r2SCAN meta-GGA gives monoclinic YSc2Hf3N6 (yttrium scandium hafnium nitride) (space group C2/m, monoclinic) (ε_biax = +2% in the (010) plane) an a of 5.699 Å, a length of lattice vector b of 9.583 Å, a lattice constant c of 5.730 Å, a D_calc of 8.978 g/cc, a mean nearest-neighbor separation of 2.252 Å and a smallest first-neighbour distance of nitrogen of 2.209 Å. r2SCAN meta-GGA gives orthorhombic BaGe6 (barium germanide) (space group Cmcm, orthorhombic) an a of 4.092 Å, a length of lattice vector b of 12.78 Å, a lattice constant c of 12.85 Å, a D_calc of 5.663 g/cc and a mean nearest-neighbor separation of 2.614 Å. As measured, BaGe6 (Cmcm) has a = 4.769, b = 10.777, c = 12.385 Å (293 K, diffraction, on the paper's own axes). r2SCAN meta-GGA gives tetragonal intermetallic RuAl2 (space group I4/mmm, tetragonal) an a of 3.122 Å, a lattice constant c of 8.445 Å, a D_calc of 6.255 g/cc and a mean nearest-neighbor separation of 2.584 Å. When RuAl2 (Fddd) is measured, the density is 6.206 g/cm³ (X-ray). HSE06 hybrid DFT predicts that Ga2Hf2O7 (space group C2/m) has an a of 7.526 Å, a length of lattice vector b of 7.213 Å, a lattice constant c of 5.249 Å, a D_calc of 7.338 g/cc, a mean nearest-neighbor separation of 1.866 Å and a conventional-cell β of 104.9 degrees. GGA-PBEsol gives orthorhombic perovskite strontium molybdenum trioxide (space group Imma, orthorhombic) (uniaxial strain ∥ [001]: +0.75%) an a of 5.563 Å, a length of lattice vector b of 7.889 Å, a lattice constant c of 5.630 Å, a D_calc of 6.226 g/cc, a mean nearest-neighbor separation of 2.127 Å and a smallest first-neighbour distance of molybdenum of 1.974 Å. In experiments on unstrained SrMoO3 (cubic perovskite, Pm-3m), the density is 6.127 g/cm³ (theoretical density). GGA-PBEsol predicts that tetragonal MgInGaTe4 (magnesium indium gallium telluride) (space group I-4, tetragonal) has an a of 6.130 Å, a lattice constant c of 12.17 Å, a D_calc of 5.223 g/cc and a mean nearest-neighbor separation of 2.685 Å. HSE06 hybrid DFT gives Na2ScBiSe2S2 (space group P2/m) (+1.5% biaxial strain in the (001) plane) an a of 7.063 Å, a length of lattice vector b of 4.039 Å, a lattice constant c of 7.164 Å, a D_calc of 4.509 g/cc, a mean nearest-neighbor separation of 2.770 Å and a smallest first-neighbour distance of selenium of 2.760 Å. GGA-PBEsol predicts that rhombohedral Ge5SSe3Te (space group R3m, rhombohedral) (at 8 gigapascals) has an a of 3.827 Å, a lattice constant c of 46.64 Å, a D_calc of 6.398 g/cc, a mean nearest-neighbor separation of 2.679 Å, a smallest first-neighbour distance of sulfur of 2.608 Å and a first-shell S bond distance (max.) of 2.616 Å. r2SCAN meta-GGA gives orthorhombic MgNb2O5 (magnesium niobium oxide) (space group Cmcm, orthorhombic) an a of 3.730 Å, a length of lattice vector b of 10.86 Å, a lattice constant c of 9.797 Å, a D_calc of 4.857 g/cc and a mean nearest-neighbor separation of 1.964 Å. GGA-PBEsol gives rhombohedral intermetallic NbMoCo10 (space group R-3, rhombohedral) an a of 4.366 Å, a lattice constant c of 24.46 Å, a D_calc of 9.601 g/cc and a mean nearest-neighbor separation of 2.452 Å. r2SCAN+D3(BJ) predicts that triclinic C6H8O4 (space group P1, triclinic) (at 4 gigapascals) has an a of 4.176 Å, a length of lattice vector b of 4.186 Å, a lattice constant c of 7.718 Å, a D_calc of 1.811 g/cc and a mean nearest-neighbor separation of 1.092 Å. GGA-PBEsol predicts that monoclinic KNaPuCl6 (potassium sodium plutonium chloride) (space group Cm, monoclinic) has an a of 12.27 Å, a length of lattice vector b of 7.228 Å, a lattice constant c of 7.063 Å, a D_calc of 3.312 g/cc, a mean nearest-neighbor separation of 2.647 Å and a conventional-cell β of 123.9 degrees. r2SCAN+D3(BJ) predicts that hexagonal TaMo3Se8 (tantalum molybdenum selenide) (space group P-6m2, hexagonal) (ε_biax = -1.6% in the (0001) plane) has an a of 3.289 Å, a lattice constant c of 26.07 Å, a D_calc of 7.484 g/cc, a mean nearest-neighbor separation of 2.532 Å, a smallest first-neighbour distance of tantalum of 2.558 Å and a first-shell Ta bond distance (max.) of 2.558 Å. r2SCAN meta-GGA predicts that TiNi2Pt (space group P4/mmm) has an a of 3.710 Å, a lattice constant c of 3.694 Å, a D_calc of 11.77 g/cc, a mean nearest-neighbor separation of 2.618 Å, a smallest first-neighbour distance of titanium of 2.618 Å and a first-shell Ti bond distance (max.) of 2.624 Å. HSE06 hybrid DFT gives palmierite-type Ba3Nb2O8 (space group R-3m) an a of 6.093 Å, a lattice constant c of 21.19 Å, a D_calc of 5.308 g/cc and a mean nearest-neighbor separation of 2.019 Å. In the lab, it shows a = 6.048, c = 21.289 Å (diffraction). r2SCAN meta-GGA predicts that orthorhombic Y2HfO5 (yttrium hafnium oxide) (space group Cmcm, orthorhombic) (ε_biax = +1.2% in the (001) plane) has an a of 4.134 Å, a length of lattice vector b of 11.31 Å, a lattice constant c of 10.72 Å, a D_calc of 5.779 g/cc, a mean nearest-neighbor separation of 2.117 Å and a smallest first-neighbour distance of hafnium of 2.015 Å. r2SCAN+D3(BJ) gives β-indium(II) selenide (initialized in the P63/mmc phase) an a of 4.021 Å, a lattice constant c of 16.96 Å, a D_calc of 5.421 g/cc, a mean nearest-neighbor separation of 2.643 Å and a minimum nearest-neighbour distance for In of 2.643 Å. In the lab, it shows a = 4, c = 16.62 Å (β, exfoliated flakes, X-ray diffraction) and a density of 5.55 g/cm³ (hexagonal). HSE06+D3 gives monoclinic BrC3N (space group P2_1/m, monoclinic) an a of 5.214 Å, a length of lattice vector b of 6.453 Å, a lattice constant c of 6.098 Å, a D_calc of 2.110 g/cc, a mean nearest-neighbor separation of 1.300 Å and a conventional-cell β of 94.53 degrees. GGA-PBEsol gives triclinic AgCu2O4 (silver copper oxide) (space group P-1, triclinic) (P-1 site ordering, fraction of unlike pairs = 67%) an a of 4.098 Å, a length of lattice vector b of 4.122 Å, a lattice constant c of 5.234 Å, a D_calc of 5.644 g/cc and a mean nearest-neighbor separation of 1.871 Å. r2SCAN meta-GGA gives orthorhombic intermetallic BaSnBi2 (space group Cmcm, orthorhombic) an a of 4.894 Å, a length of lattice vector b of 12.55 Å, a lattice constant c of 9.194 Å, a D_calc of 7.927 g/cc, a mean nearest-neighbor separation of 3.298 Å and a smallest first-neighbour distance of barium of 3.539 Å. r2SCAN meta-GGA gives triclinic LuS4Sc5Se4 (space group P-1, triclinic) an a of 6.525 Å, a length of lattice vector b of 7.505 Å, a lattice constant c of 7.582 Å, a D_calc of 4.592 g/cc and a mean nearest-neighbor separation of 2.640 Å. r2SCAN meta-GGA predicts that ZrSi2 (space group Cmcm) (+2% biaxial strain in the (010) plane) has an a of 3.762 Å, a length of lattice vector b of 14.65 Å, a lattice constant c of 3.738 Å, a D_calc of 4.752 g/cc, a mean nearest-neighbor separation of 2.611 Å and a smallest first-neighbour distance of silicon of 2.419 Å. In experiments on ZrSi2 (Cmcm), a = 3.698, b = 14.761, c = 3.665 Å (X-ray powder diffraction, on the paper's own axes). In experiments on unstrained ZrSi2 (orthorhombic, Cmcm), the density is 4880 kg/m³. GGA-PBEsol gives rhombohedral LiIr2AgO6 (lithium iridium silver oxide) (space group R3, rhombohedral) (uniaxial strain ∥ [11-20]: -1%) an a of 5.293 Å, a lattice constant c of 13.14 Å, a D_calc of 9.371 g/cc, a mean nearest-neighbor separation of 1.974 Å, a smallest first-neighbour distance of oxygen of 1.957 Å and a first-shell O bond distance (max.) of 2.094 Å. HSE06+D3 gives C3H3BrN2O3 (space group P21/m) an a of 6.839 Å, a lattice constant c of 7.035 Å, a D_calc of 2.201 g/cc, a mean nearest-neighbor separation of 1.270 Å and a conventional-cell β of 106.7 degrees. GGA-PBEsol predicts that Pu2Pd2In (space group P4/mbm) (remark: not the ground state) has an a of 7.430 Å, a D_calc of 12.55 g/cc and a mean nearest-neighbor separation of 2.821 Å. r2SCAN meta-GGA predicts that NiFe2Se4 (space group C2/m) (-0.75% biaxial strain in the (001) plane) has an a of 12.86 Å, a length of lattice vector b of 3.479 Å and a strain along the (001) plane normal of 0.379 %. In the lab, NiFe2Se4 (C2/m) shows b = 3.54 Å (X-ray diffraction, on the paper's own axes). r2SCAN meta-GGA gives Lu2BiO2 (space group I4/mmm) (at 4 GPa) an a of 3.754 Å, a lattice constant c of 12.95 Å, a D_calc of 10.75 g/cc, a mean nearest-neighbor separation of 2.419 Å, a smallest first-neighbour distance of oxygen of 2.170 Å and a first-shell O bond distance (max.) of 2.170 Å. When Lu2BiO2 (ThCr2Si2 type, I4/mmm) at ambient pressure is measured, a = 3.806, c = 13.063 Å (polycrystal, excess oxygen incorporated using CaO, powder XRD Rietveld). r2SCAN meta-GGA predicts that monoclinic KLiZn3O4 (potassium lithium zinc oxide) (space group Cm, monoclinic) (ε_biax = +1.5% in the (001) plane) has an a of 11.70 Å, a length of lattice vector b of 3.371 Å, a lattice constant c of 8.083 Å, a D_calc of 4.543 g/cc, a mean nearest-neighbor separation of 2.033 Å and a smallest first-neighbour distance of potassium of 2.812 Å. HSE06 hybrid DFT predicts that monoclinic GeMg2Pb3Se8Sn2 (space group C2/m, monoclinic) has an a of 14.45 Å, a length of lattice vector b of 8.356 Å, a lattice constant c of 8.380 Å, a D_calc of 6.467 g/cc, a mean nearest-neighbor separation of 2.898 Å and a conventional-cell β of 125.1 degrees. r2SCAN meta-GGA predicts that tetragonal intermetallic HfTiCu (space group P4/nmm, tetragonal) (ε_biax = -1.5% in the (110) plane) has an a of 3.067 Å, a lattice constant c of 10.57 Å, a D_calc of 9.690 g/cc, a mean nearest-neighbor separation of 2.681 Å, a smallest first-neighbour distance of hafnium of 2.816 Å and a first-shell Hf bond distance (max.) of 3.344 Å. HSE06 hybrid DFT predicts that trigonal CsCdBiBr6 (cesium cadmium bismuth bromide) (space group P312, trigonal) has an a of 7.369 Å, a lattice constant c of 8.125 Å, a D_calc of 4.058 g/cc and a mean nearest-neighbor separation of 2.907 Å. r2SCAN meta-GGA gives Zr2CoSb (space group P21/m) an a of 5.655 Å, a length of lattice vector b of 3.773 Å, a lattice constant c of 7.802 Å, a D_calc of 7.620 g/cc, a mean nearest-neighbor separation of 2.627 Å and a conventional-cell β of 108.1 degrees.